Simulation summary

* rock-salt PbTe (Fm-3m): GGA-PBEsol mean atomic volume 33.9 Å^3/atom; vs measured: volume = 33.90 Å³/atom (diffraction)
* rock salt lanthanum monoselenide (Fm-3m), neutral interstitial lanthanum (La_i), supercell size: 32 atoms: GGA-PBE N(E) within ~0.4 eV of E_F 0.635 states/eV per atom
* GaAlO3 (R-3), Cd substituting for Ga, 1 in 8: LDA net spin magnetic moment per cell 0.999 μ_B, largest local spin magnetic moment μ_spin 0.102 μ_B
* C54-titanium disilicide(001) slab, film 6.4 angstroms in thickness: GGA-PBE average nearest-neighbour interatomic distance 2.546 Å, slab thickness between the outermost nuclei 4.326 Å, minimum interatomic distance 2.525 Å